Calculated properties

S₅SeSnZr₂ in P3m1, at 3 GPa by rVV10 => calculated E_gap 0.4 eV
Pt₂S₂Se₄Zr in P3m1 by rVV10 => softest optical mode frequency at q = 0 (negative if unstable) 26.26 1/cm
FrGaO₂ in I-42d by SG4 => calculated E_gap 2.7 eV
Mg₂STe₄Zn₃ in R3m, using the Cd₃Mg₂STe₄ cell parameters by hybrid DFT (HSE06) => calculated smallest direct gap 1.190 eV
Cs₃LaS₆Y₂ in Cm by DFT (r2SCAN) => V/N 30 Å³/atom
Al₃GaRh₄ in P4/mmm by MACE-MPA-0 (machine-learned potential) => V/N 14 Å³/atom
Al in Cmcm by DFT-LDA => V/N 17 Å³/atom; vs measured: Al (Fm-3m): volume 16.60 Å³/atom (diffraction)
TiTaNbIr in F-43m by DFT (PBEsol) => enthalpy of formation -0.5 eV atom⁻¹
Ag₄CaSb₂ in R-3m by OFR2 => V/N 22 Å³/atom
NbNi₂TiZn₂ in P-3m1, uniaxial [1-100] strain of -2% by DFT (PBEsol) (remark: without LO-TO splitting) => top zone-centre optical mode 318 1/cm
CuMn₃N in P-4m2 by PBEsol+DMFT => maximum dynamically screened moment of a d shell in the paramagnetic state 2.439 Bohr magnetons, maximum equal-time d-shell moment 2.955 Bohr magnetons
B₂BaCu₃ in P6/mmm by PET-MAD-S 1.6 (machine-learned potential) => Hill shear modulus 43.62 GPa, Hill-averaged Young's modulus 115.9 GPa, elastic stiffness c11 164.4 GPa, elastic stiffness c12 79.21 GPa, elastic stiffness c13 88.26 GPa, elastic stiffness c33 171.6 GPa